Within PBEsol, zinc-blende silicon carbide (uniaxial [110] strain of +3%) is found to have a minimum optical phonon frequency ω_min at the Γ point (imaginary modes negative) of 753.3 1/cm, a mean clamped-ion dielectric constant of 7.119 and a directionally averaged long-wavelength refractive index of 2.668. In the lab, unstrained SiC (3C, F-43m) shows an electronic permittivity of 6.52. In the lab, unstrained SiC (cubic, F-43m) shows a refractive index of 2.6525 (at 589 nm, 300 K, high purity, defect free).
Within HSE06@PBE, KZnLaH₆ (potassium zinc lanthanum hydride) (space group #156) is found to have a theoretical electronic band gap of 2.86 eV.
Within PBEsol, Cr₂GaAs (chromium gallium arsenide) (space group #4) (applied [100]–[010] shear of +2.25%) is found to have a mean nearest-neighbour (NN) spacing of 2.383 angstrom, a min. Ga–1NN distance of 2.440 angstrom and a maximum first-shell Ga–neighbour separation r_max of 3.026 angstrom.
Within r2SCAN, Cd₅MgS₃Se₃ (space group #156) is found to have a theoretical electronic band gap of 1.27 eV.
Within PBEsol, Co₇Cu intermetallic (space group #12) is found to have a near-Fermi-level density of states (DOS, window half-width ≈ 0.2 eV) of 1.081 states/eV per atom, a spin polarization near the Fermi level of -71.76 % and a maximum atom-resolved spin moment of 1.668 Bohr magnetons.
L10 CuNi (-2.4% biaxial strain in (001), no Poisson relaxation) was studied in PBEsol, where its mean magnitude of the group velocity on the Fermi surface equals 3.190 10⁵ m/s, its E_strain equals 17.91 meV/atom and its average in-plane normal stress (+ tensile, − compressive) equals -11.62 GPa.
silicon (Si) was studied in CHGNet 0.3.0 (machine-learned potential), where its V/N equals 20.4 A^3/atom. In experiments on it, the volume is 20.02 Å³/atom (298 K, diffraction).
face-centered cubic ruthenium was studied in PBE, where its stiffness matrix element C44 equals 249.9 GPa, its Poisson's ratio νH in the Hill approximation equals 0.244, its polycrystalline P-wave velocity equals 6.804 km s⁻¹, its vt (polycrystal) equals 3.957 km s⁻¹ and its θD from elastic constants equals 544.5 K. When Ru (P63/mmc) is measured, the longitudinal speed of sound is 6.78 km/s (single crystal, 295 K). When Ru (hcp, P63/mmc) is measured, the Poisson's ratio is 0.25 and the transverse speed of sound is 3.74 km/s. When Ru (hexagonal, P63/mmc) is measured, the Debye temperature is 600 K.
Within MACE-MPA-0 (machine-learned potential), SrEu₃O₄ (strontium europium oxide) (space group #221) is found to have a minimum optical phonon frequency ω_min at the Γ point (imaginary modes negative) of 94.56 1/cm.
Within PET-OMat-S (machine-learned potential), rock-salt cadmium oxide (remark: without LO-TO splitting) is found to have a maximum zone-center phonon frequency (no LO-TO splitting) of 232 1/cm. Measurements on it find a highest zone-centre phonon of 262 cm⁻¹ (rocksalt, infrared measurements).
MgZn₄O₅ (magnesium zinc oxide) (space group #8) ((100) in-plane biaxial strain of -1%) was studied in PBE, where its V/N equals 12.2 A^3/atom.
Cd₄SSe₂Te (space group #8) (-3% strain along [010], no Poisson relaxation) was studied in PBE, where its mean nearest-neighbour (NN) spacing equals 2.620 angstrom, its min. Se–1NN distance equals 2.652 angstrom and its maximum first-shell Se–neighbour separation r_max equals 2.681 angstrom.